Computed values

We ran PBEsol on orthorhombic W2InGaO8 [Imm2] (4.5 GPa) and found that its volume per atom is 11.1 Å^3/atom. When tetragonal BaIn2O2 [I4_1/amd] is calculated with PBEsol, the formation enthalpy is -1.08 eV/atom. We ran PBEsol on tetragonal Ga3Al2N2P3 [I-4m2] (remark: without LO-TO splitting) and found that its highest Γ-point phonon frequency is 549 1/cm. When cubic CaAlF6 [Fm-3m] (uniaxial [111] strain of +1.5%) is calculated with HSE06, the theoretical E_gap is 0.00 eV. We ran AM05 on RuRh5 [P2/m] and found that its electronic DOS in a window of about ±0.4 eV centered on the Fermi energy is 1.232 states/eV per atom. When δ-AuSn is calculated with TM, the theoretical E_gap is 0.00 eV. In the lab, it shows a band gap of 0 eV (B8_1, a metal, no gap). When tetragonal CaTiGa [P4/nmm] is calculated with PBEsol, the frequency of the lowest Γ-point optical mode (negative values denote imaginary frequencies) is 108.6 1/cm, the basal-plane ρ_e-ph at 300 K is 56.65 uOhm cm, the c-axis resistivity due to electron-phonon scattering at 300 K is 226.0 uOhm cm, the electron-phonon coupling parameter is 0.466 and the 300 K electron mean free path is 2.868 nm. We ran HSE06 on trigonal GaAl3As3Sb [P3m1] (under biaxial strain of -2.4% in the (0001) plane) and found that its unit cell dimension a is 3.995 Å, its lattice parameter c is 13.64 Å, its theoretical density is 4.380 g/cm^3, its mean nearest-neighbor separation is 2.465 Å, its shortest Sb nearest-neighbour distance is 2.556 Å and its distance from Sb to its farthest first-shell neighbor is 2.652 Å. We ran GFN1-xTB (tight binding) on rhombohedral NbS2 [R-3m] (remark: without LO-TO splitting) and found that its highest Γ-point phonon frequency is 355 1/cm. When NbS2 (3-layer polytype, R3m) is measured, the highest zone-centre phonon is 450 cm⁻¹ (Raman spectroscopy). When tetragonal Mg2Y6Ga3Si [I4mm] (under biaxial strain of -2.4% in the (001) plane) is calculated with rev-vdW-DF2, the electronic DOS in a window of about ±0.4 eV centered on the Fermi energy is 0.686 states/eV per atom. We ran PBEsol on tetragonal MgMoCu2 [P4/mmm] and found that its electronic DOS in a window of about ±0.2 eV centered on the Fermi energy is 0.469 states/eV per atom, its average electron speed at the Fermi level is 5.409 10⁵ m/s, its Voigt–Reuss–Hill shear modulus is 61.31 GPa, its polycrystalline Young's modulus (Hill) is 159.5 GPa, its elastic constant C11 is 205.8 GPa and its elastic constant C12 is 88.38 GPa. When SrAg2SiSSe3 [P1] is calculated with PBEsol, the frequency of the lowest Γ-point optical mode (negative values denote imaginary frequencies) is 34.36 1/cm. We ran LDA on monoclinic PtSnSeS2 [C2/m] and found that its theoretical E_gap is 0.92 eV. We ran CAM-B3LYP on orthorhombic LaAlTa2O8 [Imm2] and found that its theoretical E_gap is 7.62 eV. When hexagonal CsNaLa2O4 [P-6m2] is calculated with PET-OMat-S+D3(BJ) (machine-learned potential) (remark: doubtful: the cell is unstable against strain in DFT), the elastic constant C11 is 142.8 GPa, the elastic constant C12 is 68.75 GPa, the elastic constant C13 is 27.88 GPa, the elastic constant C33 is 105.7 GPa and the elastic constant C44 is -3.72 GPa. When orthorhombic HfGeO4 [Pmn2_1] is calculated with r2SCAN, the volume per atom is 10.9 Å^3/atom. In experiments on HfGeO4 (I41/a), the volume is 10.34 Å³/atom (diffraction). We ran PET-OMAD-S (machine-learned potential) on SrCd2Br5Cl [Cm] (remark: without LO-TO splitting) and found that its highest Γ-point phonon frequency is 192 1/cm. When trigonal HfTiVN3 [P3m1] (under biaxial strain of +1.6% in the (0001) plane) is calculated with WC, the electronic DOS in a window of about ±0.2 eV centered on the Fermi energy is 0.522 states/eV per atom, the strain energy is 7.124 meV/atom and the mean in-plane stress (negative in compression) is 6.966 GPa. When 4H-SiC [P6_3mc] (under biaxial strain of -2.4% in the (0001) plane) is calculated with PBEsol, the strain energy is 23.90 meV/atom and the mean in-plane stress (negative in compression) is -15.85 GPa. We ran PBEsol on trigonal In3GaSb2As2 [P3m1] and found that its formation enthalpy is -0.09 eV/atom. When tetragonal KLi2VO4 [I-42m] is calculated with BLYP, the direction-averaged optical dielectric constant is 3.135, the n_avg (long-wavelength limit, mean over directions) is 1.771 and the optical anisotropy Δn (n_e − n_o) is 0.041. When rhombohedral ordered In0.5Al0.5Sb [R3m] is calculated with PET-OMAD-S (machine-learned potential), the volume per atom is 31.8 Å^3/atom. We ran SevenNet-0 (machine-learned potential) on trigonal Ta4VC2N3 [P3m1] and found that its frequency of the lowest Γ-point optical mode (negative values denote imaginary frequencies) is 39.81 1/cm. When Mg2CdZnO4 [P-42m] is calculated with SevenNet-0 (machine-learned potential), the Voigt–Reuss–Hill shear modulus is 36.19 GPa, the polycrystalline Young's modulus (Hill) is 98.02 GPa, the elastic constant C11 is 137.6 GPa, the elastic constant C12 is 99.76 GPa, the elastic constant C13 is 100.0 GPa and the elastic constant C33 is 134.2 GPa. We ran PBEsol on hexagonal LaIr3Cu2 [P6/mmm] and found that its elastic constant C33 is 334.3 GPa, its elastic constant C44 is 87.60 GPa, its ħω_p (directional average) is 3.539 eV, its bare in-plane plasma frequency ω_p,ab is 3.505 eV, its free-carrier plasma energy in the c direction is 3.607 eV and its ρ_0λ averaged over transport directions is 14.31 10⁻¹⁶ Ω m². When monoclinic Sn3PbF4Br4 [Cm] is calculated with rVV10, the average distance from Sn to its 3 nearest neighbors is 2.345 Å and the average distance from Pb to its 3 nearest neighbors is 2.506 Å. We ran PBEsol on monoclinic LaLuNb2O8 [Cm] (under biaxial strain of -1% in the (001) plane) and found that its frequency of the lowest Γ-point optical mode (negative values denote imaginary frequencies) is 65.97 1/cm, its direction-averaged optical dielectric constant is 5.331 and its n_avg (long-wavelength limit, mean over directions) is 2.309. When orthorhombic NbAu [Pmma] (constrained to the NbPt lattice) is calculated with r2SCAN, the electron-phonon coupling parameter is 0.360 and the 300 K electron mean free path is 6.957 nm. We ran HSE06 on tetragonal CdPd5As [P4/mmm] (remark: without LO-TO splitting) and found that its highest Γ-point phonon frequency is 233 1/cm. When alpha-GeTe [R3m] (+5.4% shear strain between [11-20] and [1-100]) is calculated with r2SCAN (remark: doubtful: the gap is so narrow that the bands may be crossed or inverted), the theoretical E_gap is 0.10 eV. In the lab, unstrained GeTe (R3m) shows an optical gap of 0.5 eV. When rhombohedral Cd5Zn3Se4Te4 [R3m] is calculated with r2SCAN, the volume per atom is 29.5 Å^3/atom. When tetragonal In2Ga2AlP5 [I-4m2] is calculated with HSE06, the theoretical E_gap is 2.21 eV.